First-principles data

Compound & Space group & Case & Method & Volume per atom [Å³ per atom] & measured \\
\hline
scandium zirconium nitride ScZr3N5 & #63 & no spin & r2SCAN meta-GGA & 12.1 & - \\
Be4P2Te & #137 & - & r²SCAN+rVV10 & 15.6 & - \\
tin silicide Sn2Si & #147 & - & r2SCAN meta-GGA & 29.8 & - \\
platinum gold molybdenum oxide PtAu2MoO6 & #29 & no spin & r2SCAN meta-GGA & 13.1 & - \\
orthorhombic MnP & Pnma & - & r²SCAN+rVV10 & 12.2 & volume 12.34 Å³/atom (diffraction) \\
bismuth ruthenium oxide BiRuO4 & #60 & - & r2SCAN meta-GGA & 13.6 & - \\
strontium magnesium germanide SrMg2Ge & #62 & - & r2SCAN meta-GGA & 26.1 & - \\
yttrium manganese indium oxide YMnInO5 & #8 & - & r²SCAN+U & 11.9 & - \\
BaAlRhO4 & R-3 & - & r2SCAN meta-GGA & 15.0 & - \\
tin ruthenium selenide Sn2RuSe6 & #11 & - & r²SCAN+rVV10 & 24.2 & - \\
ScSbS3 & R3c & - & r²SCAN+rVV10 & 23.7 & - \\
copper zinc oxide Cu3ZnO4 & #2 & - & r2SCAN meta-GGA & 10.7 & - \\
cadmium beryllium oxide CdBe2O3 & #113 & - & r2SCAN meta-GGA & 9.2 & - \\
copper iridium oxide Cu2IrO4 & #10 & - & r²SCAN+rVV10 & 10.8 & - \\
tungsten technetium oxide WTcO4 & #109 & - & r2SCAN meta-GGA & 11.0 & - \\
hafnium aluminum silicide HfAl3Si & #115 & no spin & r2SCAN meta-GGA & 16.9 & - \\
NiTi2Te5 & Cmcm & - & r²SCAN+rVV10 & 26.6 & - \\
Ba5C2F2 & #8 & - & r2SCAN meta-GGA & 34.5 & - \\
TiGeMoS4 & #1 & - & r²SCAN+rVV10 & 19.1 & - \\
intermetallic Mn3Fe2Al3 & #193 & - & r2SCAN meta-GGA & 13.6 & - \\
intermetallic Cu2TaAl & #8 & no spin & r2SCAN meta-GGA & 13.7 & - \\
cesium zinc antimonide CsZnSb & #194 & - & r²SCAN+rVV10 & 35.6 & - \\
Bi2Mn2O3S2 & I4/mmm & - & r²SCAN+rVV10 & 15.9 & - \\
hafnium tungsten nitride Hf3WN6 & #206 & no spin & r2SCAN meta-GGA & 12.2 & - \\